Compound; Space group; System; Method; Remark; Result; lab value
tetragonal BaPbZr2O6; P4/mmm; -; LAK; -; theoretical direct band gap 3.934 eV; -
TaWCSi; R3m; -; rSCAN; -; "DOS within ~0.2 eV of EF 0.702 states/eV per atom; average vF 4.311 10⁵ m/s"; -
orthorhombic PtNiAgCu5; Pmm2; +0.75% uniaxial deformation along [001]; DFT (PBE); -; "DOS within ~0.2 eV of EF 0.483 states/eV per atom; elastic strain energy 0.040 meV atom⁻¹; uniaxial normal stress (compression negative) 0.345 GPa"; -
orthorhombic OsRuB4; Pmm2; -1% (001) biaxial strain; r2SCAN meta-GGA; -; mean atomic volume 8.9 Å^3/atom; -
tetragonal Ni4AgCuSn2; P4/mmm; -; SevenNet-l3i5 (machine-learned potential); doubtful: it relaxed to a cell whose proportions differ from the given one's by over 8%; mean atomic volume 14.1 Å^3/atom; -
rock-salt ZrN; Fm-3m; +1.2% biaxial strain in the (001) plane; DFT (PBEsol); -; mean atomic volume 12.0 Å^3/atom; unstrained ZrN (Fm-3m): volume = 11.99 Å³/atom (diffraction)
hexagonal ordered Ge1.5Si1.5N4; P-6; -3% uniaxial deformation along [11-20], cell otherwise fixed; HSE06@PBE; -; theoretical direct band gap 5.037 eV; -
cubic LaSnAlTiO6; F-43m; -3.6% uniaxial deformation along [001], cell otherwise fixed; DFT (PBEsol); -; theoretical direct band gap 1.798 eV; -